## HfN4Y3(2 0 1) surface (space group Cmmm)
r²SCAN results
surface energy: 1.22 J/m2

## AgCuGa2O4 (space group P-6m2)
r²SCAN results
volume: 11.5 Å^3/atom

## Au2Sb3(10-11) surface (space group R-3m)
r2SCAN+rVV10 results
surface energy: 0.61 J/m2

## FK5La4O16Si4 (space group I-4)
r²SCAN results
ρ: 4.36 g/cc
energy relative to competing phases: -13 meV/atom
cohesive energy per atom: 6.02 eV atom⁻¹

## Bi7Lu8O32Te (space group C2)
r2SCANh results
ρ: 9.72 g/cc
energy relative to competing phases: 39 meV/atom

## PdPtTe3 (space group R-3m)
r2SCAN+rVV10 results
compression modulus: 66 GPa

## AlB2-type hafnium diboride, compare: elements
DFT-LDA results
DFT-LDA atomic volume: 9.51 Å^3/atom
LDA formation energy: -1.096 eV atom⁻¹
measured: volume = 9.90 Å³/atom (diffraction), formation enthalpy = -336.6 kJ/mol (hexagonal, 298 K)

## La3Ru2Sn3(1 0 0) surface (space group C2/m)
r²SCAN results
r2SCAN-calculated energy of nondissociative adsorption of N2: -0.41 eV